DFT results

- rammelsbergite (NiAs2) in Pnnm, +1.6% biaxial strain in the (001) plane: PBEsol lattice constant a 4.810 Å, lattice constant b 5.852 Å, lattice constant c 3.474 Å, density 7.083 g/cm³, mean distance to the nearest neighbour 2.360 Å, shortest distance from Ni to its first shell of neighbours 2.360 Å [experiment: NiAs2 (Pnnm): a = 4.758, b = 5.795, c = 3.545 Å (powder, on the paper's own axes); unstrained NiAs2 (rammelsbergite, Pnnm): density 7.1 g/cm³ (specific gravity)]